Computed values

alpha-elemental chromium
functional: PET-OMat-S (machine-learned potential)
mean atomic volume: 11.6 Å³/atom
experiment: volume 11.99 Å³/atom (diffraction)

cubic perovskite caesium lead chloride
functional: MACE-MPA-0 (machine-learned potential)
mean atomic volume: 38.1 Å³/atom
experiment: volume 35.22 Å³/atom (diffraction)

HgMg5S4Se2 (space group Cm)
functional: DFT (PBE)
mean atomic volume: 24.9 Å³/atom

Au4Cu (space group R-3m, No. 166)
functional: DFT (PBE)
mean atomic volume: 16.9 Å³/atom

Th (space group Fm-3m)
functional: DFT (PBEsol)
mean atomic volume: 30.5 Å³/atom
experiment: volume 32.86 Å³/atom (diffraction)

B2TaNbO8 (space group I-4m2)
functional: DFT (PBE)
mean atomic volume: 9.1 Å³/atom

CdCl2-type cadmium dibromide (space group R-3m, No. 166)
functional: PET-MAD-S 1.6+D3(BJ) (machine-learned potential)
mean atomic volume: 28.7 Å³/atom

AlN4Sc2Y (space group Cm, No. 8)
functional: r2SCAN meta-GGA
mean atomic volume: 11.6 Å³/atom

As2BaO8Pb2 (space group P1, No. 1)
functional: SevenNet-0 (machine-learned potential)
mean atomic volume: 16.3 Å³/atom

HfGeTi2O8 (space group I-4m2)
functional: DFT (PBEsol)
mean atomic volume: 11.5 Å³/atom

Pd2GeSi (space group Pmc21)
functional: RPBE
mean atomic volume: 16.3 Å³/atom

indium(II) sulfide (InS) (space group Fm-3m, No. 225)
functional: DFT (PBEsol)
mean atomic volume: 21.8 Å³/atom
experiment: InS (Pnnm): volume 23.29 Å³/atom (diffraction)

cubic perovskite caesium lead bromide
functional: PET-MAD-S 1.6+D3(BJ) (machine-learned potential)
mean atomic volume: 41.1 Å³/atom
experiment: volume 40.45 Å³/atom (diffraction)

hexagonal Mg2Ni (space group P6222)
functional: MACE-MPA-0 (machine-learned potential)
mean atomic volume: 17.3 Å³/atom
experiment: volume 17.17 Å³/atom (diffraction)

Au2Cu2In3Sn (space group P3m1)
functional: MACE-MPA-0 (machine-learned potential)
mean atomic volume: 21.3 Å³/atom

AlGa2In3N6 (space group Cm, No. 8)
functional: GFN1-xTB (tight binding)
mean atomic volume: 14.9 Å³/atom

bismuth antimonide (BiSb) (space group P2/m, No. 10)
functional: PET-MAD-S 1.6 (machine-learned potential)
mean atomic volume: 34.3 Å³/atom

CdSnTe2 (space group R-3m, No. 166)
functional: DFT (PBE)
mean atomic volume: 30.4 Å³/atom

CdPb3O4 (space group P4mm)
functional: PBE+D3(BJ)
mean atomic volume: 19.0 Å³/atom

zinc-blende indium monophosphide
functional: DFT (PBE)
mean atomic volume: 26.4 Å³/atom
experiment: volume 25.41 Å³/atom (diffraction)

GeSb2Se4 (space group R3m, No. 160)
functional: rev-vdW-DF2
mean atomic volume: 26.0 Å³/atom

Na2CdSnS4 (space group I-42m)
functional: DFT (PBEsol)
mean atomic volume: 21.7 Å³/atom

ordered TiPtGe0.5Si0.5 (space group R3m, No. 160)
functional: DFT (PBEsol)
mean atomic volume: 17.0 Å³/atom

ordered PbSe0.6Te0.4 (space group C2/m, No. 12)
functional: PET-MAD-S 1.6 (machine-learned potential)
mean atomic volume: 31.8 Å³/atom

indium monoantimonide-I
functional: r2SCAN+D4
mean atomic volume: 34.8 Å³/atom
experiment: volume 33.98 Å³/atom (diffraction)

TiO2 (space group P3121)
functional: DFT (PBE)
mean atomic volume: 20.1 Å³/atom
experiment: TiO2 (P42/mnm): volume 10.41 Å³/atom (diffraction)

CuGe2InO6 (space group R3, No. 146)
functional: MACE-MPA-0 (machine-learned potential)
mean atomic volume: 11.2 Å³/atom

LaO4Zn3 (space group P-43m, No. 215)
functional: MACE-MPA-0 (machine-learned potential)
mean atomic volume: 14.9 Å³/atom

chalcopyrite magnesium germanium diarsenide
functional: DFT-LDA
mean atomic volume: 24.4 Å³/atom

As3Co4S4Sb (space group R3, No. 146)
functional: PET-OMat-S+D3(BJ) (machine-learned potential)
mean atomic volume: 14.5 Å³/atom

Pd2GaSb (space group Pmn21)
functional: MACE-MPA-0 (machine-learned potential)
mean atomic volume: 18.2 Å³/atom

NbMo (space group Cmmm)
functional: DFT (PBEsol)
mean atomic volume: 16.3 Å³/atom